Ba2ErCl7 (P21/c): theory against experiment

Volume: experiment: 27.70 Å³/atom (300 K, diffraction) | calculated: r2SCAN+rVV10 27.26 Å³/atom